Computed values

compound  method  cell parameter a [Å]  c-axis length [Å]  density [g cm⁻³]  mean distance to the closest neighbouring atom [Å]  experimental value
hexagonal perovskite barium vanadium sulfide  DFT (PBE)  6.724  5.708  4.226  2.574  a = 6.713, c = 5.615 Å (hexagonal, 300 K, synchrotron powder XRD), density = 4.28 g/cm³ (hexagonal, X-ray diffraction)